compound  symmetry  case  theory  remark  result  experimental value
orthorhombic Li3Ba2SrAsSb2  Amm2, #38  -  PBEsol  -  volume 29 Å³ per atom  -
hexagonal Pt2Zn4GaSi  P-6m2, #187  -  PET-OMAD-S (machine-learned potential)  without LO-TO splitting  top optical phonon 314 cm⁻¹  -
orthorhombic Pt3Ni3Mg2  Pmmm, #47  at the lattice parameters of Pt3Ni3Zn2  r²SCAN  -  mean distance to the nearest neighbour 2.590 Å; mean distance from the Mg site to its 12 nearest neighbours 2.647 Å  -
tetragonal NbRu2Al  P4/mmm, #123  ordered, space group P4/mmm, 67% unlike pairs  PBEsol  -  density of states within about 0.4 eV of the Fermi level 0.230 states/eV per atom; energy relative to the Fm-3m order 59.41 meV/atom  -
tetragonal CsSrBi  P4/nmm, #129  at 1 GPa  PBEsol  -  mean electron mass 0.17 electron masses  -
O  P42/mnm  -  PBEsol+D3  -  largest spin moment on one atom 0.624 μB  -
orthorhombic V2MoGe6  C222, #21  -  HSE06  -  calculated band gap 0.0 eV  -
orthorhombic BiSF  Pnma, #62  -  r2SCAN+D3(BJ)  -  elastic Debye temperature 270.5 K  -
monoclinic Co3Ni3Ge2Si4  Pm, #6  at 8 GPa  r²SCAN  -  lattice constant a 5.570 Å; lattice constant b 3.192 Å; lattice constant c 7.609 Å; density 7.527 g/cm³; mean distance to the nearest neighbour 2.291 Å; shortest distance from Si to its first shell of neighbours 2.256 Å  -
Hf2Al  I4/mmm  -  PET-OMat-S (machine-learned potential)  -  volume 20 Å³ per atom  -
bcc In  -  -  HSE06  -  density of states within about 0.2 eV of the Fermi level 0.416 states/eV per atom; mean Fermi velocity 16.96 10⁵ m/s  -
hexagonal YCo3Ni2  P6/mmm, #191  magnetic configuration: parallel  PBEsol+SOC  -  net moment 0.8 μB per atom  -
monoclinic Cu4PbGeS4Se2  Cm, #8  -  r²SCAN  -  energy of formation -0.3 eV per atom  -
orthorhombic UPt2  Cmcm, #63  -  rVV10  -  density of states within about 0.2 eV of the Fermi level 1.913 states/eV per atom; spin polarisation near the Fermi level 59.48 %; largest spin moment on one atom 1.192 μB  -
orthorhombic CoPd  Pmma, #51  (001) biaxial strain, ε = +1.5%  MS2  -  net moment 1.1 μB per atom  unstrained CoPd (alloy, Fm-3m): saturation moment per atom 1.165 μB (magnetic induction)
NS  P21/c  -  r2SCAN+D3(BJ)  doubtful  mean electron mass 2.25 electron masses  -
tetragonal TiNi6Sb  P4/mmm, #123  -  r²SCAN  -  density of states within about 0.2 eV of the Fermi level 0.507 states/eV per atom  -
CoRuAl6  R3m  -  SevenNet-0 (machine-learned potential)  -  volume 15 Å³ per atom  -
orthorhombic Fe7Pt  Cmmm, #65  at the lattice parameters of Fe7Ni  PBEsol  -  density of states within about 0.2 eV of the Fermi level 0.948 states/eV per atom; spin polarisation near the Fermi level 25.95 %; largest spin moment on one atom 2.334 μB  -
triclinic Ir2RhSe8  P-1, #2  -  PBEsol  -  energy of formation -0.4 eV per atom  -
tetragonal BeCdPb2As4  I-4, #82  uniaxial strain ε = -3.6% along [110]  MS1  -  calculated band gap 0.0 eV  -
Nb7Ru  Im-3m  -  r2SCAN+SOC  -  volume 17 Å³ per atom  -
bct Sn  I4/mmm, #139  -  LDA  -  elastic Debye temperature 141.0 K  Sn (I41/amd): Debye temperature 200 K (calorimetric, limit T to 0 K)
rhombohedral Ti7Ni6  R-3m, #166  (0001) biaxial strain, ε = -0.75%  r2SCAN+rVV10  -  density of states within about 0.4 eV of the Fermi level 1.125 states/eV per atom; energy relative to the unstrained cell 1.348 meV/atom; mean in-plane stress, positive in tension -2.404 GPa  -